Simulation summary

compound & symmetry & system & functional & remark & result & measured \\
\hline
GaIn$_{3}$Mg$_{12}$ & P4/mmm, tetragonal & - & DFT-r2SCAN & - & electronic density of states near the Fermi level (within about 0.4 eV) 0.380 states/eV per atom & - \\
GaZnIr$_{2}$ & P4/mmm, tetragonal & Zn$_\text{Ga}^{×}$ defect, 32-atom cell, μ$_{i}$ = μ$_{i}$(pure element) & DFT-r2SCAN & - & ΔE$_{f}$ 0.7 eV & - \\
M-YTaO4 & C2/c & Cu substituting for Ta, 12.5% Cu & HSE12s & doubtful: a hybrid seldom loses a moment, so this one has probably kept a false state from its start & calculated largest energy gap near the Fermi level 2.690 eV; calculated energy separation between the highest filled and lowest empty states 2.539 eV; M$_{tot}$ per cell 0.000 μB; maximum spin magnetic moment on a single atom 1.146 μB & undoped YTaO4 (C2/c): optical gap = 5.0 eV (single crystal, absorption edge from Tauc plots of polarized transmittance) \\
Rh$_{3}$Ir$_{7}$(010) & C2/m, monoclinic & 3.8 Å slab & DFT-HSE06 & - & electronic density of states near the Fermi level (within about 0.2 eV) 1.339 states/eV per atom & - \\
AlHgCdCuSe$_{4}$ & I$\bar{4}$, tetragonal & - & DFT-PBEsol & - & c$_{44}$ 28.95 GPa; highest Γ-point phonon frequency of the simulation cell 352.7 1/cm; mixing energy relative to CuHg$_{2}$AlSe$_{4}$ and CuCd$_{2}$AlSe$_{4}$ in the I$\bar{4}$ structure 0.388 meV per atom; Poisson's ratio (Voigt–Reuss–Hill average) 0.349; speed of sound (longitudinal, polycrystalline) 3.824 km/s; transverse wave speed c$_{T}$ in a polycrystalline solid 1.841 km/s & - \\
BiZnTi$_{6}$ & Pm$\bar{3}$, cubic & Sb$_\text{Bi}$ defect, 1 out of 4 & DFT-PBEsol & - & electronic density of states near the Fermi level (within about 0.4 eV) 1.360 states/eV per atom & - \\
BiGa$_{3}$ & P6$_{3}$/mmc, hexagonal & Pb$_\text{Bi}$ defect, 1 out of 6 & DFT-PBEsol & doubtful & energy of substitution 0.1 eV & - \\
Cd5S2Se3 & C2 & neutral S-on-Se antisite (site 2 of 2), 40-atom cell, from the pure elements & DFT (LDA) & doubtful: it includes the strain energy of another functional's geometry & ΔE$_{f}$ -0.1 eV & - \\
CuCaBaO$_{3}$ & C2/m, monoclinic & - & DFT-PBEsol & - & B$_{0}$ 104 GPa & - \\
Co$_{2}$Ir$_{3}$Mo & P$\bar{1}$, triclinic & - & DFT (LDA) & - & net spin moment 0.2 μB/atom & - \\
Bi$_{2}$PbO$_{6}$ & P$\bar{3}$1m, trigonal & - & DFT-PBEsol & - & c$_{44}$ 37.32 GPa; Poisson's ratio (Voigt–Reuss–Hill average) 0.314; speed of sound (longitudinal, polycrystalline) 3.970 km/s; transverse wave speed c$_{T}$ in a polycrystalline solid 2.069 km/s; Debye temperature derived from elastic moduli 273.9 K & - \\
Mn$_{2}$Se$_{3}$ & R$\bar{3}$, rhombohedral & - & MACE-MPA-0 (machine-learned potential) & - & B$_{0}$ 34 GPa & - \\